Calculated properties

According to rev-vdW-DF2, MoReS2Te2 (P-6m2) (at 6 GPa) has an atomic volume of 20.1 Å³/atom. According to DFT (r2SCAN), cubic cobalt(II) oxide (Fm-3m) (remark: not the ground state) has an atomic volume of 9.4 Å³/atom. In experiments on it, the volume is 9.71 Å³/atom (diffraction).